Simulation summary

DFT-r2SCAN run on C4Si2Ta3Ti3 [P-3m1], neutral interstitial N, 48-atom supercell, referenced to the pure elements finished: formation enthalpy = -1.2 eV
OFR2 run on BaO6RuSb2Sr2 [P3m1] finished: average DOS within approximately ±0.4 eV of the Fermi level = 0.335 states/eV per atom
DFT-HSE06 run on VB3 [C2/m], Ga substituting for B (4-fold site), 1 in 18 finished: average DOS within approximately ±0.4 eV of the Fermi level = 0.144 states/eV per atom
HSEsol run on Zr-Pt-Ga compound Zr2Pt2Ga [C2/c], (1 0 0) facet, thickness t = 13.3 Å (remark: doubtful: it includes the strain energy of another functional's geometry) finished: surface formation energy = 2.2 J/m2
vdW-DF-cx run on GeSi3Sn4 [P1], neutral vacant Sn site (next to 2 Si and 2 Sn), 32-site supercell finished: average DOS within approximately ±0.4 eV of the Fermi level = 0.203 states/eV per atom
DFT (LDA) run on BaIrO2PtS4 [C2] finished: average DOS within approximately ±0.4 eV of the Fermi level = 0.682 states/eV per atom
DFT (LDA) run on NiAs-type NbS(10-10) surface, thickness t = 11.3 Å finished: average DOS within approximately ±0.2 eV of the Fermi level = 0.674 states/eV per atom
PET-OMat-S (machine-learned potential) run on RbSb2Se4 [P-1], (110) surface, 10.6 Å film finished: surface formation energy = 0.1 J/m2
r2SCAN+rVV10 run on LaZnNiGe2 (lanthanum zinc nickel germanide) [I-4m2], (1 0 0) facet, thickness t = 6.2 Å finished: workfunction = 4.1 eV
DFT-PBEsol run on Ba-Mg-Pt-Au compound BaMg2PtAu [I4mm] finished: average DOS within approximately ±0.2 eV of the Fermi level = 0.414 states/eV per atom, G_Hill = 21.04 GPa, modulus of elasticity (Hill average) = 56.57 GPa, C11 = 79.60 GPa, C12 = 44.85 GPa, C13 = 51.58 GPa
r2SCAN+SOC run on Ba-Mg-Au compound BaMgAu [P31m], neutral Mg-on-Ba antisite, 27-atom supercell, referenced to the pure elements (remark: doubtful: it includes the strain energy of another functional's geometry) finished: formation enthalpy = 0.7 eV
HSE03 run on AsNaS2 [C2/c] finished: calculated band-gap energy = 1.9 eV [measured: AsNaS2 (P21/c): band gap = 2.23 eV]
B1WC run on AsBi5Sb2Se4Te8 [Pm] (remark: doubtful: it includes the strain energy of another functional's geometry) finished: Bi3SbSe2Te4–As3SbSe2Te4 mixing energy (R3m endmembers as reference) = 8.418 meV atom⁻¹
DFT-r2SCAN run on Y-Pt-Al compound YPt2Al3 [P-3m1], neutral Y-on-Pt antisite, 54-site supercell finished: average outward relaxation of the first-neighbor shell around the defect = 0.163 angstrom, largest host-atom relaxation distance = 0.180 angstrom
DFT-r2SCAN run on NaMnO4 (sodium manganese oxide) [P21/c] finished: unit-cell edge length a = 5.681 angstrom, lattice constant b = 8.347 angstrom, c = 8.904 angstrom [measured: a = 5.73 Å (single crystal, single-crystal X-ray diffraction, on the paper's own axes)]
DFT (LDA) run on Al2BP3, (100)-cut slab, about 7 Å thick, orientation given in the ordered crystal's axes, with nitrogen in place of the outermost phosphorus finished: CBM depth below vacuum = 4.2 eV
DFT-PBEsol run on Li2MgZrSe4 (lithium magnesium zirconium selenide) [P2/m] finished: formation enthalpy = -1.3 eV/atom
optB86b-vdW run on Ca-Y-Ir compound CaYIr [F-43m], (1 1 0) facet, thickness t = 11.9 Å finished: workfunction = 3.3 eV
rVV10 run on Hf2ZrS4Te2 [P3m1], neutral Zr vacancy, 36-atom cell, from the pure elements finished: formation enthalpy = 4.4 eV
MACE-MPA-0 (machine-learned potential) run on ScZn2SbO6 [R3], neutral O interstitial, 40-atom cell, from the pure elements finished: formation enthalpy = 1.8 eV
WC run on Sr3HfAl2O9 (strontium hafnium aluminum oxide) [P-3m1], neutral vacant O site (next to 1 Al and 1 Hf), 45-atom supercell, referenced to the pure elements (remark: doubtful: it includes the strain energy of another functional's geometry) finished: formation enthalpy = 0.6 eV
DFT-HSE06 run on Fe-Pd compound Fe3Pd13 [Amm2], Pd-site Cu (site 3 of 7), site fraction 1/26 (remark: doubtful: it includes the strain energy of another functional's geometry) finished: ΔE_sub = 0.1 eV
r2SCAN+SOC run on m-LaO4V finished: calculated largest E_g near the Fermi energy = 3.921 eV, calculated energy gap between occupied and unoccupied states = 3.921 eV [measured: optical gap = 3.4 eV (roughly, from a Tauc plot that assumes an indirect gap, at room temperature, by diffuse reflectance, on a polycrystal)]
DFT-PBEsol run on Cd3Mg3S2Te4 [P1], neutral Te-on-Cd antisite (site 1 of 3), 36-atom supercell, referenced to the pure elements finished: formation enthalpy = 2.2 eV